Formula	Symmetry	System	measured	Method	Result
triclinic Bi2SO5	P1, #1	-	-	HSE06	theoretical minimum direct energy gap 3.753 eV; orientationally averaged effective hole mass (harmonic average) 0.837 m_e
trigonal CoAgAl	P3m1, #156	-	-	r2SCAN	lowest zone-center optical phonon frequency (negative if imaginary) -60.68 cm⁻¹
delafossite InAgO2	-	+2.25% shear, axes [1-100] and [11-20]	unstrained InAgO2 (3-layer polytype, R-3m): band gap 2.05 eV (powder, diffuse reflectance)	HSE12s	theoretical bandgap 1.83 eV
orthorhombic In8P7As	Fmm2, #42	-	-	r2SCAN	orientationally averaged effective hole mass (harmonic average) 0.150 m_e